## orthorhombic PdNiSi in #62
r2SCAN results
mass density: 8.59 g/cc
energy relative to competing phases: 22 meV atom⁻¹
cohesive energy: 5.10 eV per atom
DOS at EF: 0.19 per eV per atom

## trigonal Th3Ba2RaO9 in #164
HSE06 results
net magnetic moment μ: 0.0 μ_B/atom

## tetragonal ZnRb3H5 in #140
r2SCAN results
net magnetic moment μ: 0.0 μ_B/atom

## MnCo2H3 in Pnma
r2SCAN results
net magnetic moment μ: 1.0 μ_B/atom

## tetragonal PdThAsN in #129
r2SCAN results
net magnetic moment μ: 0.0 μ_B/atom

## orthorhombic Ni5CoFeMn in #47
r2SCAN results
mean atomic volume: 11 A^3/atom

## cubic InTiCo2 in #225
r2SCAN results
ΔEf: -0.3 eV per atom

## HfGeF8 in C2/c
r2SCAN+rVV10 results
ΔEf: -3.3 eV per atom

## hexagonal Al2BeO4 in #186
PBE0 results
mean atomic volume: 8 A^3/atom
observed: Al2BeO4 (Pnma): volume 8.14 Å³/atom (diffraction)

## rhombohedral MoVFeO7 in #146
r2SCAN results
mass density: 3.00 g/cc
energy relative to competing phases: 7 meV atom⁻¹
cohesive energy: 5.60 eV per atom

## tetragonal Ga2TeSe4 in #87
r2SCAN results
mass density: 5.13 g/cc
energy relative to competing phases: -6 meV atom⁻¹
cohesive energy: 3.09 eV per atom

## Tm4Rh7Sn6 in Im-3m
PBE results
mean atomic volume: 20 A^3/atom